DFT results

| compound | symmetry | system | experimental value | method | remark | result |
|---|---|---|---|---|---|---|
| CuInTe2 (copper indium telluride) | R3m | +1.6% (0001) biaxial strain | - | optB88-vdW | - | near-Fermi-level density of states (DOS, window half-width ≈ 0.2 eV) 0.158 states/eV per atom; mean magnitude of the group velocity on the Fermi surface 3.591 10⁵ m/s; energy relative to the unstrained structure 4.014 meV/atom; mean biaxial stress (tension positive) 1.304 GPa |
| Bi2Zn3 | Pn-3m | at 3 GPa | - | GGA-PBEsol | doubtful | near-Fermi-level density of states (DOS, window half-width ≈ 0.2 eV) 0.250 states/eV per atom |
| MnCaSi | P4/nmm | - | ordered moment = 3.27 μB (powder, for Mn, neutron diffraction) | GGA-PBEsol | - | near-Fermi-level density of states (DOS, window half-width ≈ 0.2 eV) 0.754 states/eV per atom; DOS spin polarization near E_F -3.23 %; maximum local spin moment 1.929 μ_B |
| NiAl2 | Fm-3m | lattice parameters set to Al2Cu values | - | WC | - | near-Fermi-level density of states (DOS, window half-width ≈ 0.2 eV) 0.451 states/eV per atom; mean magnitude of the group velocity on the Fermi surface 8.753 10⁵ m/s; maximum local spin moment 0.000 μ_B |
| Al4CuPt | P4/mmm | - | - | vdW-DF-cx | doubtful: the k-mesh, or the interpolation on it, may be too coarse | near-Fermi-level density of states (DOS, window half-width ≈ 0.2 eV) 0.362 states/eV per atom |
| TiN (titanium nitride) | - | lattice parameters set to HfN values | - | GGA-PBE | - | near-Fermi-level density of states (DOS, window half-width ≈ 0.2 eV) 0.576 states/eV per atom; mean magnitude of the group velocity on the Fermi surface 5.533 10⁵ m/s |
| CdSnS2 | P4/mmm | - | - | LDA (VWN)+SOC | - | near-Fermi-level density of states (DOS, window half-width ≈ 0.2 eV) 0.195 states/eV per atom |
| SnCuMg6 | Amm2 | - | - | GGA-PBE | - | near-Fermi-level density of states (DOS, window half-width ≈ 0.2 eV) 0.403 states/eV per atom |